First-principles data

GGA-PBE predicts that In2N5Sc2Y (No. 8) (ε_biax = -1% in the (001) plane) has a longest N bond length in the first coordination shell of 2.496 angstrom and a strain component in the direction normal to (001) of 0.812 %.
MACE-MPA-0 (machine-learned potential) predicts that Rb2AuSbI6 (P4/mmm) (remark: without LO-TO splitting) has a maximum zone-center phonon frequency (no LO-TO splitting) of 101 cm⁻¹.
PBE+D3(BJ) predicts that MoSeTe (No. 186) has a ΔE_f of -0.5 eV/atom.
r2SCAN meta-GGA gives Ba4BiSb (I4mm) (-1% biaxial strain in the (001) plane) a strain component in the direction normal to (001) of 0.469 %.
PET-OMAD-S (machine-learned potential) predicts that SrO2 (I4/mmm) has a lowest q = 0 optical phonon frequency ν_opt (minus sign if imaginary) of -27.02 cm⁻¹.
GGA-PBEsol gives Co2Fe3 (No. 139) a ΔE_f of 0.0 eV/atom.
GGA-PBE gives AlCdInTe4 (No. 82) an effective mass of electrons of 0.15 m₀.
MACE-MPA-0+D3(BJ) (machine-learned potential) predicts that perovskite LaLuO3 (uniaxial strain ε = +1% along [001]) has an atomic volume of 14 A^3/atom.
GGA-PBEsol predicts that GeN3P (No. 38) has a directionally averaged hole effective mass (harmonic mean) of 0.841 m₀.
DFT-LDA gives rock-salt CdO a volumetric mass density of 8.448 g/cm³, a mean distance to the closest neighbouring atom of 2.328 angstrom, an a-axis length of 4.656 angstrom and a ⟨d⟩ from the Cd site to its 6 NNs of 2.328 angstrom. In the lab, it shows a density of 8150 kg/m³ (cubic, 298 K) and a = 4.695 Å (cubic).
PBE0@PBE predicts that Sn4S5Se3 (Cm) (-0.5% biaxial strain in the (001) plane) has a calculated VBM–CBM gap of 1.9 eV. Experimentally, unstrained SnS1.25Se0.75 (alloy, P-3m1) has an optical gap of 1.71 eV (300 K, piezoreflectance).
DFT-LDA predicts that Bi2O6PbSn (No. 146) (remark: doubtful: the k-points may have missed a band edge, or a crossing of bands) has an effective mass of electrons of 0.86 m₀.
GGA-PBEsol predicts that GeHfN8Si4 (No. 82) (uniaxial strain ε = +1.5% along [001]) has an effective mass of electrons of 0.50 m₀.
WC predicts that O4SiSn (No. 3) (remark: doubtful: it includes the strain energy of another functional's geometry) has a ΔE_f of -2.1 eV/atom.
r2SCAN+D4 predicts that tetragonal BiBrO (uniaxial strain ε = +0.75% along [100]) (remark: doubtful) has a directionally averaged hole effective mass (harmonic mean) of 1.025 m₀.
MACE-MPA-0 (machine-learned potential) gives NbO6Pb2Sc (No. 38) (ε_biax = +1% in the (001) plane) a total energy per atom referenced to zero strain of 2.063 meV per atom and a mean in-plane stress (negative in compression) of 2.244 GPa.
GGA-PBE gives Cl5Cs3Tl2 (No. 123) a ΔE_f of -1.6 eV/atom.
r2SCAN meta-GGA predicts that GeO4Si (No. 9) (+2% biaxial strain in (100), no Poisson relaxation) (remark: doubtful) has a directionally averaged hole effective mass (harmonic mean) of 7.610 m₀.
GGA-PBE predicts that O9Pb3Ti2Zr (No. 6) (ε_biax = +3.6% in the (001) plane) has a calculated min. direct gap of 2.226 eV.
r2SCAN meta-GGA gives Cu2GaSr (No. 166) (+1% [0001] uniaxial strain, lateral dimensions fixed) a density of electronic states g(E) within roughly 0.2 eV on either side of the Fermi level of 0.445 states/eV per atom, a mean carrier speed at the Fermi energy of 6.627 10⁵ m/s, a total energy per atom referenced to zero strain of 0.555 meV per atom and a σ (uniaxial, tension positive) of 0.996 GPa.
CHGNet 0.3.0 (machine-learned potential) predicts that Sn (Immm) (at 1 GPa) has an atomic volume of 27 A^3/atom. Experimentally, Sn (I41/amd) at ambient pressure has a volume of 27.05 Å³/atom (diffraction).
DFT-LDA predicts that SnGe3Se4 (Pm) (+1.5% biaxial strain in the (001) plane) has an atomic volume of 23 A^3/atom.
HSE06@PBE predicts that SeTeW (No. 164) (ε_biax = +1% in the (0001) plane) has a calculated min. direct gap of 1.587 eV.
PET-OMat-S (machine-learned potential) gives CuRuTiW (No. 99) a stiffness matrix element C44 of 111.3 GPa, a ν_VRH of 0.319, a longitudinal sound speed in the polycrystalline material of 5.165 km/s, a transverse acoustic velocity v_T in polycrystalline form of 2.663 km/s and a Debye temperature Θ_D from the average sound velocity of 363.3 K.